Relaxed structures from a DFT study of P on O's site in ZnO (P63mc)

They can include metastable forms and reference structures, such as a clean host or a free molecule. Learned potentials proposed many of the starting structures, and made any amorphous part.

A periodic cell (O35PZn36, charge +7), relaxed in HSE06 with forces of up to 0.18 eV/Å left:
72
Lattice="9.7064 0 0 4.8532 8.406 0 0 0 10.4233" pbc="T T T"
O 1.603 1.006 0.026
P 1.56 1.109 1.593
O 6.552 1.952 1.927
O 8.154 4.635 1.907
O 13 7.542 1.929
O 9.961 1.839 1.961
O 4.817 4.744 1.966
O 9.697 7.544 1.963
O 2.823 1.861 2.089
O 6.46 8.095 2.199
Zn 5.051 0.98 2.506
Zn 6.459 3.818 2.549
Zn 8.11 0.955 2.581
Zn 8.33 6.372 2.593
Zn 4.821 6.599 2.639
Zn 3.504 3.643 2.735
Zn 9.445 3.559 2.748
Zn 11.378 6.938 2.658
Zn 2.77 0.248 3.834
O 4.617 0.991 4.435
O 8.085 1.025 4.517
O 6.438 3.815 4.49
O 11.303 6.593 4.505
O 8.003 6.736 4.497
O 3.201 3.797 4.58
O 9.688 3.779 4.587
O 4.856 6.611 4.564
Zn 6.46 1.968 5.121
O 1.673 0.953 5.234
Zn 4.856 4.748 5.191
Zn 8.021 4.734 5.174
Zn 11.302 4.761 5.205
Zn 9.753 7.514 5.238
Zn 12.938 7.548 5.173
Zn 9.646 1.918 5.291
Zn 3.345 2.143 5.548
Zn 6.319 7.285 5.572
O 6.41 1.956 7.056
O 4.841 4.747 7.132
O 8.031 4.759 7.099
O 12.91 7.536 7.108
O 9.692 7.55 7.144
O 11.302 4.776 7.166
Zn 1.607 0.989 7.34
O 9.652 1.946 7.384
O 3.255 1.982 7.526
O 6.449 7.479 7.53
Zn 7.947 0.962 7.701
Zn 9.652 3.893 7.671
Zn 4.959 0.948 7.819
Zn 6.436 3.799 7.766
Zn 3.231 3.959 7.804
Zn 4.684 6.543 7.836
Zn 8.196 6.537 7.821
Zn 11.312 6.654 7.772
O 8.028 0.961 9.7
Zn 9.582 1.976 9.723
O 6.44 3.809 9.743
O 9.698 3.837 9.724
O 4.887 0.979 9.814
Zn 3.339 2.007 9.811
O 3.196 3.868 9.844
O 4.791 6.594 9.81
O 8.139 6.576 9.816
O 11.311 6.645 9.777
Zn 6.468 7.397 9.823
Zn 11.278 4.796 10.004
Zn 8.055 4.694 10.328
Zn 6.497 1.968 10.351
Zn 4.866 4.74 10.399
Zn 9.707 7.541 10.382
Zn 12.921 7.557 10.373

A periodic cell (O35PZn36, charge +7), relaxed in DD-RSH-CAM with forces of up to 0.29 eV/Å left:
72
Lattice="9.7064 0 0 4.8532 8.406 0 0 0 10.4233" pbc="T T T"
O 1.609 1.016 0.039
P 1.546 1.106 1.593
O 6.562 1.949 1.931
O 8.155 4.634 1.914
O 12.993 7.534 1.934
O 9.968 1.847 1.963
O 4.812 4.731 1.978
O 9.699 7.544 1.96
O 2.802 1.848 2.091
O 6.464 8.111 2.201
Zn 5.051 0.98 2.491
Zn 6.462 3.814 2.543
Zn 8.121 0.947 2.575
Zn 8.323 6.379 2.578
Zn 4.807 6.588 2.643
Zn 11.37 6.934 2.669
Zn 3.504 3.624 2.753
Zn 9.446 3.558 2.755
Zn 2.767 0.255 3.825
O 4.604 0.992 4.419
O 8.091 1.026 4.515
O 6.442 3.816 4.489
O 11.299 6.598 4.521
O 7.995 6.749 4.485
O 3.202 3.797 4.599
O 9.692 3.78 4.598
O 4.853 6.608 4.57
Zn 6.47 1.972 5.122
O 1.676 0.948 5.244
Zn 4.862 4.747 5.195
Zn 8.021 4.734 5.171
Zn 11.304 4.764 5.225
Zn 9.738 7.522 5.234
Zn 12.938 7.55 5.18
Zn 9.644 1.92 5.3
Zn 3.346 2.129 5.545
Zn 6.323 7.291 5.568
O 6.416 1.955 7.058
O 4.851 4.749 7.134
O 8.03 4.764 7.094
O 12.916 7.538 7.112
O 9.686 7.555 7.141
O 11.303 4.776 7.189
Zn 1.613 0.987 7.325
O 9.656 1.942 7.392
O 3.261 1.977 7.528
O 6.448 7.479 7.539
Zn 7.952 0.961 7.711
Zn 9.643 3.888 7.665
Zn 4.962 0.951 7.821
Zn 6.442 3.801 7.771
Zn 3.246 3.951 7.789
Zn 4.689 6.542 7.84
Zn 8.192 6.538 7.822
Zn 11.311 6.666 7.755
O 8.03 0.959 9.706
Zn 9.585 1.975 9.726
O 9.69 3.839 9.704
O 4.888 0.98 9.815
Zn 3.334 2.007 9.793
O 6.442 3.81 9.752
O 3.203 3.87 9.816
O 4.79 6.589 9.813
O 8.133 6.579 9.815
O 11.31 6.653 9.757
Zn 6.461 7.409 9.815
Zn 11.28 4.797 9.951
Zn 8.058 4.698 10.333
Zn 6.498 1.967 10.356
Zn 4.86 4.737 10.408
Zn 9.711 7.538 10.378
Zn 12.918 7.549 10.376

A periodic cell (O35PZn36, charge +6, net moment 1 μB), relaxed in DD-RSH-CAM:
72
Lattice="9.7064 0 0 4.8532 8.406 0 0 0 10.4233" pbc="T T T"
O 1.601 1.004 0.042
Zn 4.865 4.735 0.001
P 1.537 1.084 1.601
O 6.565 1.949 1.928
O 8.153 4.633 1.926
O 12.968 7.542 1.949
O 9.958 1.827 1.956
O 4.812 4.732 1.986
O 9.704 7.539 1.97
O 2.79 1.81 2.114
O 6.429 8.079 2.192
Zn 5.106 0.951 2.539
Zn 8.122 0.963 2.598
Zn 9.711 3.734 2.63
Zn 6.462 3.803 2.565
Zn 8.318 6.38 2.581
Zn 4.788 6.588 2.645
Zn 11.367 6.706 2.594
Zn 3.27 3.79 2.658
Zn 2.791 0.285 3.804
O 4.625 0.986 4.453
O 8.087 1.024 4.54
O 6.444 3.817 4.511
O 9.696 3.79 4.547
O 11.3 6.606 4.506
O 7.995 6.767 4.485
O 3.203 3.805 4.571
O 4.846 6.61 4.578
Zn 6.471 1.974 5.134
Zn 8.047 4.717 5.149
O 1.681 0.956 5.222
Zn 4.847 4.739 5.173
Zn 11.303 4.767 5.193
Zn 9.753 7.514 5.231
Zn 12.918 7.546 5.17
Zn 9.653 1.949 5.25
Zn 3.349 2.154 5.524
Zn 6.327 7.306 5.542
O 6.417 1.952 7.074
O 4.834 4.739 7.129
O 8.042 4.759 7.087
O 11.305 4.773 7.149
O 9.698 7.542 7.148
O 12.899 7.528 7.116
Zn 1.604 1 7.298
O 9.652 1.957 7.371
O 3.257 1.981 7.513
O 6.442 7.487 7.525
Zn 7.968 0.959 7.702
Zn 9.67 3.902 7.694
Zn 4.95 0.946 7.814
Zn 6.44 3.807 7.761
Zn 3.215 3.959 7.817
Zn 4.684 6.537 7.826
Zn 8.188 6.538 7.812
Zn 11.309 6.626 7.793
O 8.034 0.957 9.703
O 6.446 3.809 9.746
O 9.705 3.849 9.723
O 4.887 0.974 9.808
Zn 3.335 2.001 9.818
Zn 9.575 1.99 9.759
O 3.2 3.863 9.829
O 4.787 6.587 9.804
O 8.13 6.579 9.806
O 11.309 6.621 9.787
Zn 6.458 7.411 9.796
Zn 11.287 4.779 10.222
Zn 6.496 1.963 10.362
Zn 8.058 4.701 10.356
Zn 9.71 7.534 10.394
Zn 12.914 7.547 10.394

A periodic cell (O35PZn36, charge +5), relaxed in DD-RSH-CAM:
72
Lattice="9.7064 0 0 4.8532 8.406 0 0 0 10.4233" pbc="T T T"
O 1.601 0.981 0.038
Zn 4.857 4.734 0.013
Zn 11.296 4.76 0.096
P 1.515 1.042 1.603
O 9.941 1.809 1.922
O 6.577 1.95 1.92
O 8.162 4.628 1.935
O 4.805 4.736 1.995
O 9.711 7.518 1.973
O 12.932 7.531 1.96
O 2.765 1.749 2.131
O 6.384 8.032 2.179
Zn 9.914 3.897 2.543
Zn 11.361 6.491 2.526
Zn 5.185 0.894 2.575
Zn 8.133 0.96 2.598
Zn 6.459 3.805 2.569
Zn 3.076 3.962 2.584
Zn 8.311 6.376 2.585
Zn 4.772 6.592 2.641
Zn 2.826 0.318 3.775
O 4.656 0.988 4.471
O 8.086 1.027 4.541
O 3.202 3.822 4.531
O 6.448 3.821 4.523
O 9.706 3.811 4.493
O 11.298 6.609 4.481
O 7.999 6.788 4.484
O 4.836 6.616 4.583
Zn 6.478 1.979 5.149
Zn 8.071 4.703 5.134
O 1.689 0.966 5.187
Zn 9.66 1.982 5.203
Zn 4.834 4.736 5.155
Zn 11.303 4.773 5.183
Zn 9.769 7.508 5.231
Zn 12.896 7.547 5.159
Zn 3.349 2.186 5.493
Zn 6.329 7.333 5.511
O 6.422 1.951 7.092
O 4.821 4.732 7.127
O 8.055 4.754 7.083
O 11.305 4.769 7.13
O 12.883 7.529 7.118
O 9.707 7.536 7.154
Zn 1.597 1.024 7.277
O 9.646 1.974 7.3
O 3.259 1.989 7.474
O 6.438 7.5 7.507
Zn 7.996 0.968 7.702
Zn 9.689 3.897 7.732
Zn 4.933 0.951 7.806
Zn 6.44 3.816 7.756
Zn 4.678 6.537 7.806
Zn 8.185 6.539 7.798
Zn 11.308 6.598 7.832
Zn 3.193 3.958 7.85
O 8.042 0.955 9.708
O 6.449 3.811 9.747
O 9.733 3.861 9.745
O 4.882 0.965 9.803
O 3.186 3.86 9.842
O 4.78 6.583 9.789
O 8.124 6.58 9.794
O 11.308 6.573 9.811
Zn 6.45 7.412 9.778
Zn 3.344 2.006 9.898
Zn 9.548 2.02 9.897
Zn 6.489 1.96 10.36
Zn 8.068 4.705 10.371
Zn 9.719 7.515 10.401
Zn 12.899 7.532 10.407

A periodic cell (O35PZn36, charge +3), relaxed in DD-RSH-CAM with forces of up to 0.13 eV/Å left:
72
Lattice="9.7064 0 0 4.8532 8.406 0 0 0 10.4233" pbc="T T T"
Zn 11.312 4.688 0.029
Zn 12.925 7.48 0.029
O 1.567 0.932 0.133
P 1.939 0.695 1.672
O 3.291 1.464 1.731
O 6.809 7.543 1.73
O 4.793 4.708 1.943
O 9.805 7.415 1.937
O 6.38 1.915 1.953
O 11.248 4.591 2.003
O 8.011 4.712 1.954
O 12.987 7.592 2.006
Zn 4.979 0.802 2.647
Zn 8.02 1.119 2.608
Zn 9.524 3.691 2.613
Zn 6.417 3.769 2.599
Zn 3.194 3.866 2.634
Zn 4.759 6.527 2.616
Zn 8.274 6.478 2.649
Zn 11.392 6.508 2.585
Zn 10.352 1.489 3.328
O 3.208 3.727 4.544
O 11.345 6.538 4.541
O 4.858 6.574 4.536
O 4.792 0.936 4.57
O 8.039 0.979 4.648
O 6.419 3.771 4.557
O 8.062 6.604 4.573
O 9.646 3.784 4.664
O 1.43 1.049 5.046
Zn 3.247 1.909 5.223
Zn 6.388 1.917 5.195
Zn 4.824 4.694 5.196
Zn 8.007 4.732 5.195
Zn 11.291 4.694 5.199
Zn 6.447 7.452 5.227
Zn 9.74 7.462 5.188
Zn 12.92 7.503 5.189
Zn 9.363 2.084 5.568
O 9.738 7.458 7.139
O 3.242 1.887 7.246
O 6.45 1.899 7.159
O 4.829 4.681 7.157
O 8.05 4.673 7.16
O 11.315 4.685 7.168
O 12.927 7.479 7.157
Zn 1.573 0.961 7.259
O 6.458 7.457 7.258
O 9.633 1.915 7.513
Zn 4.879 0.9 7.727
Zn 8.139 6.532 7.722
Zn 7.95 0.877 7.836
Zn 3.215 3.788 7.774
Zn 6.441 3.752 7.796
Zn 9.687 3.89 7.84
Zn 4.79 6.526 7.766
Zn 11.337 6.535 7.812
O 4.912 0.877 9.704
O 8.176 6.511 9.697
O 8.04 0.916 9.812
O 3.206 3.758 9.776
O 6.447 3.753 9.781
O 9.704 3.788 9.815
O 4.807 6.541 9.766
O 11.368 6.517 9.791
Zn 9.592 1.936 10.047
Zn 3.432 1.938 10.121
Zn 6.505 7.244 10.086
Zn 6.449 1.895 10.408
Zn 4.835 4.676 10.382
Zn 8.061 4.676 10.414
Zn 9.76 7.443 10.387

A periodic cell (O35PZn36, net moment 1 μB), relaxed in DD-RSH-CAM:
72
Lattice="9.7064 0 0 4.8532 8.406 0 0 0 10.4233" pbc="T T T"
Zn 4.854 4.671 0.018
Zn 9.715 7.479 0.003
P 9.726 1.878 1.894
O 3.243 1.843 1.984
O 6.457 1.856 1.983
O 4.831 4.65 1.992
O 8.04 4.74 1.965
O 11.318 4.7 1.98
O 6.508 7.387 1.965
O 12.922 7.446 1.98
O 9.72 7.483 1.991
Zn 4.848 0.939 2.603
Zn 3.207 3.721 2.593
Zn 6.473 3.742 2.588
Zn 4.857 6.528 2.586
Zn 8.114 6.548 2.618
Zn 11.32 6.531 2.606
Zn 1.796 0.745 2.744
Zn 9.649 3.973 2.729
Zn 7.848 0.778 2.791
O 4.869 0.937 4.576
O 3.244 3.742 4.574
O 6.47 3.746 4.572
O 4.86 6.532 4.571
O 8.11 6.553 4.59
O 11.331 6.556 4.58
O 1.682 0.899 4.694
O 8.047 0.91 4.704
O 9.709 3.812 4.689
Zn 9.725 1.883 5.129
Zn 3.281 1.895 5.23
Zn 6.44 1.908 5.247
Zn 4.855 4.672 5.212
Zn 8.052 4.699 5.238
Zn 11.367 4.699 5.229
Zn 6.474 7.424 5.242
Zn 12.96 7.425 5.249
Zn 9.721 7.484 5.232
O 9.714 1.873 7.143
O 3.277 1.892 7.187
O 6.445 1.894 7.199
O 4.854 4.672 7.192
O 8.053 4.693 7.191
O 11.365 4.696 7.187
O 6.472 7.431 7.193
O 12.951 7.438 7.201
O 9.716 7.481 7.205
Zn 1.651 0.92 7.688
Zn 8.072 0.926 7.7
Zn 9.71 3.774 7.686
Zn 3.245 3.743 7.844
Zn 6.463 3.749 7.848
Zn 4.859 6.526 7.85
Zn 8.1 6.545 7.844
Zn 4.857 0.936 7.854
Zn 11.326 6.543 7.853
O 1.683 0.904 9.644
O 9.713 3.812 9.64
O 8.053 0.914 9.662
O 4.865 0.944 9.825
O 3.233 3.736 9.82
O 6.476 3.741 9.822
O 4.859 6.54 9.822
O 8.103 6.548 9.807
O 11.335 6.547 9.821
Zn 9.727 1.885 10.036
Zn 3.217 1.855 10.411
Zn 6.508 1.863 10.408
Zn 8.118 4.668 10.409
Zn 11.303 4.665 10.411
Zn 6.481 7.5 10.409
Zn 12.955 7.507 10.409

A periodic cell (O35PZn36, charge +3), relaxed in r2SCAN with forces of up to 0.33 eV/Å left:
72
Lattice="9.7064 0 0 4.8532 8.406 0 0 0 10.4233" pbc="T T T"
Zn 11.299 4.687 0.044
Zn 12.921 7.489 0.043
O 1.566 0.933 0.129
P 1.93 0.696 1.691
O 3.304 1.466 1.733
O 6.802 7.525 1.739
O 6.392 1.92 1.947
O 4.78 4.714 1.942
O 8.007 4.702 1.949
O 9.816 7.407 1.933
O 11.223 4.561 2.011
O 12.997 7.62 2.013
Zn 8.062 1.168 2.599
Zn 9.492 3.627 2.598
Zn 3.186 3.849 2.635
Zn 6.401 3.774 2.602
Zn 4.773 6.541 2.621
Zn 11.413 6.492 2.573
Zn 5 0.798 2.651
Zn 8.288 6.462 2.659
Zn 10.373 1.478 3.318
O 3.21 3.722 4.549
O 11.353 6.532 4.526
O 4.864 6.579 4.544
O 4.798 0.937 4.571
O 8.034 0.984 4.634
O 6.419 3.779 4.555
O 9.639 3.79 4.645
O 8.066 6.616 4.579
O 1.432 1.057 5.036
Zn 3.247 1.897 5.226
Zn 6.391 1.927 5.193
Zn 4.82 4.699 5.196
Zn 8.008 4.741 5.193
Zn 11.289 4.689 5.188
Zn 6.453 7.471 5.23
Zn 9.758 7.462 5.184
Zn 12.92 7.509 5.178
Zn 9.361 2.09 5.562
O 9.751 7.45 7.135
O 12.924 7.478 7.144
O 6.449 1.902 7.157
O 4.827 4.679 7.156
O 8.043 4.67 7.159
O 11.31 4.68 7.156
Zn 1.564 0.964 7.313
O 3.24 1.88 7.254
O 6.458 7.458 7.265
O 9.624 1.917 7.509
Zn 4.881 0.892 7.725
Zn 8.144 6.534 7.711
Zn 7.949 0.871 7.834
Zn 3.209 3.785 7.77
Zn 6.435 3.752 7.804
Zn 9.684 3.89 7.841
Zn 4.787 6.526 7.762
Zn 11.345 6.526 7.824
O 4.916 0.869 9.702
O 8.186 6.516 9.692
O 8.035 0.917 9.81
O 3.192 3.768 9.772
O 6.435 3.76 9.783
O 9.695 3.792 9.818
O 11.376 6.512 9.795
O 4.794 6.55 9.762
Zn 3.443 1.95 10.102
Zn 9.581 1.942 10.088
Zn 6.502 7.231 10.072
Zn 6.444 1.899 10.407
Zn 4.824 4.686 10.386
Zn 8.051 4.685 10.411
Zn 9.765 7.441 10.394
